formula  space group  case  method  remark  result  measured
SrPbHfTiO6  Pmmm  +3% biaxial strain in the (001) plane  DFT (PBEsol)  -  electron effective mass 0.72 m_e  -
AlIn3B2N6  No. 8  under an applied pressure of 2.5 GPa  DFT (PBEsol)  -  hole effective mass (harmonic mean over directions) 0.409 m_e  -
Ge2SbGaTe5  No. 156  P3m1 ordering, 20% unlike pairs  LDA (VWN)  -  density of states within about 0.4 eV of the Fermi energy 0.349 states/eV per atom  -
CuPt-ordered Ga2PAs  -  -  DFT (PBE)  -  C33 145.1 GPa; C44 39.28 GPa; Poisson's ratio (Hill) 0.240; empirical Vickers hardness estimate 6.674 GPa; longitudinal sound speed in the polycrystalline material 5.352 km/s; polycrystalline transverse sound velocity 3.132 km/s  -
HgBiO2  P63/mmc  at 6 GPa  DFT (PBE)  -  unit-cell parameter a 3.525 angstrom; unit cell dimension c 13.90 angstrom; ρ_calc 9.804 g/cm³; mean nearest-neighbour distance 2.272 angstrom; shortest bond length from O to its first coordination sphere 2.235 angstrom; longest O bond length in the first coordination shell 2.384 angstrom  -
Re2Se3Te  No. 156  at the lattice parameters of W2Se3Te  PBE+D3(BJ)  -  density of states within about 0.2 eV of the Fermi energy 0.774 states/eV per atom; DOS spin polarization near E_F 19.47 %; maximum atom-resolved spin moment 0.357 Bohr magnetons  -
Ge4SSe3  No. 6  -  r2SCAN+rVV10  -  volume 23.1 Å³/atom  -
MnMoO4  No. 65  under an applied pressure of 5 GPa  DFT (PBEsol)  -  density of states within about 0.2 eV of the Fermi energy 0.509 states/eV per atom; DOS spin polarization near E_F -41.27 %; maximum atom-resolved spin moment 2.302 Bohr magnetons  -
IrMoSi  No. 216  -  DFT (LDA)  -  heat of formation -0.28 eV atom⁻¹  -
TaNb2C3  I4/mmm  -  SevenNet-l3i5 (machine-learned potential)  -  heat of formation -0.56 eV atom⁻¹  -
Zr3Ge3N8  No. 146  -  DFT (r2SCAN)  -  ρ_calc 5.594 g/cm³; mean nearest-neighbour distance 1.892 angstrom; unit-cell parameter a 9.502 angstrom; unit cell dimension c 6.875 angstrom; mean distance between the germanium site and the 4 closest atoms 1.871 angstrom  -
AlGaIn2N4  No. 39  -  DFT (LDA)  doubtful: it includes the strain energy of another functional's geometry  heat of formation -0.85 eV atom⁻¹  -
AlSr3As3  No. 64  -1.5% axial strain in the [100] direction  PET-OMAD-S (machine-learned potential)  -  volume 27.8 Å³/atom  unstrained AlSr3As3 (Cmce): volume = 28.48 Å³/atom (200 K, diffraction)
LuZr  Cm  -1.6% uniaxial strain along [010]  DFT (PBEsol)  -  density of states within about 0.2 eV of the Fermi energy 1.220 states/eV per atom; energy relative to the unstrained structure 2.371 meV per atom; stress along the uniaxial loading direction (positive for tension) -1.844 GPa  -
ReTaSe4  No. 187  under an applied pressure of 0.5 GPa  DFT (PBEsol)  -  density of states within about 0.2 eV of the Fermi energy 0.774 states/eV per atom  -
BiCdK  No. 129  -  DFT (PBEsol)  -  lowest zone-center optical phonon frequency (negative if imaginary) 26.84 1/cm  -